Compound & Space group & System & Method & Remark & Result & experiment \\
\hline
CsUCuSe3 & Cmcm & - & GGA-PBEsol & - & density of states within about 0.4 eV of the Fermi level 1.004 states/eV per atom; spin polarisation near the Fermi level 98.32 %; largest spin moment on one atom 1.877 μB & - \\
NiPtAgCuGa$_{4}$ & No. 25 & - & r²SCAN & - & formation energy -0.15 eV/atom & - \\
MnCo$_{4}$In$_{5}$ & No. 123 & - & r²SCAN & - & density of states within about 0.2 eV of the Fermi level 0.571 states/eV per atom; spin polarisation near the Fermi level -28.20 %; largest spin moment on one atom 3.386 μB & - \\
SbS & No. 164 & (0001) plane strained biaxially by -1% & r2SCAN+D3(BJ) & - & strain normal to the (0001) plane 1.662 % & - \\
RuRh$_{4}$Ni$_{5}$ & No. 156 & - & PBEsol+DMFT & - & largest lasting moment of a d shell in the paramagnet 0.386 μB; largest instantaneous moment of a d shell 1.584 μB; mass enhancement of the quasiparticles 1.881 & - \\
CsYbO$_{2}$ & No. 166 & - & SCAN+rVV10 & 4f levels left out & hole mass (harmonic mean over directions) 1.116 m_e & - \\
GaAs$_{5}$Se$_{6}$Te$_{3}$ & No. 156 & - & r2SCAN+D3(BJ) & - & calculated band gap 0.20 eV & - \\
Zr$_{4}$CoGa & No. 124 & - & GGA-PBEsol & - & volume 18.8 Å³/atom & - \\
CuAuAl2Te4 & I-4 & at 2 GPa & HSE & - & volume 27.8 Å³/atom & - \\
C$_{16}$H$_{4}$F$_{6}$P$_{2}$Te$_{2}$ & No. 2 & - & r2SCAN+D3(BJ) & - & volume 13.4 Å³/atom & - \\
Mg$_{5}$Zn & No. 51 & - & r²SCAN & - & volume 21.0 Å³/atom & - \\
C$_{8}$H$_{8}$Br$_{4}$ & No. 14 & (001) plane strained biaxially by +0.75% & rVV10 & - & volume 13.1 Å³/atom & unstrained C8H8Br4 (P21/c): volume = 13.40 Å³/atom (173 K, diffraction) \\
Ge5Si7C4 & Pm & at 5 GPa & r²SCAN & - & volume 15.0 Å³/atom & - \\
InS & Pnnm & - & HSE & - & volume 25.5 Å³/atom & volume = 23.29 Å³/atom (diffraction) \\
Ag$_{2}$ZnGa$_{2}$S$_{5}$ & No. 8 & (001) plane strained biaxially by -1% & GGA-PBEsol & - & volume 20.4 Å³/atom & - \\
Pb2Cd2SSe3 & P3m1 & - & mTASK & - & hole mass (harmonic mean over directions) 0.666 m_e & - \\
Pt$_{2}$ZnSi$_{2}$ & No. 164 & at a pressure of 8 GPa & HSEsol & - & density of states within about 0.2 eV of the Fermi level 0.215 states/eV per atom; elastic constant C11 157.9 GPa; elastic constant C12 296.5 GPa; elastic constant C13 194.0 GPa; elastic constant C33 294.2 GPa; elastic constant C44 44.83 GPa & - \\
NaIrS2 & P-3m1 & - & vdW-DF-cx & - & bulk modulus 78 GPa & - \\
alpha-Mn$_{2}$O$_{3}$ & No. 206 & - & LDA & - & net magnetic moment 1.40 μB/atom & - \\
Y$_{2}$CoNi$_{4}$Si$_{3}$ & No. 115 & under uniaxial strain of +1% in the [100] direction & GGA-PBEsol & - & reflectance at 589 nm 54.82 %; refractive index at 589 nm 2.371; extinction coefficient at 589 nm 3.103; refractive index at 193 nm 1.916; extinction coefficient at 193 nm 1.931 & - \\
Hg$_{2}$MgTe$_{3}$ & No. 164 & - & PBEsol+D3(BJ) & - & volume 25.8 Å³/atom & - \\
Mn3CoPtNi7 & Pmm2 & - & GGA-PBEsol & - & net magnetic moment 1.17 μB/atom & - \\
NpC$_{6}$ & No. 123 & - & r²SCAN & not the ground state; doubtful: it includes the strain energy of another functional's geometry & formation energy 1.92 eV/atom & - \\
PtSnSe3 & C2/m & +1.8% shear strain between [100] and [010] & rev-vdW-DF2 & - & mean electron effective mass 0.24 m_e & - \\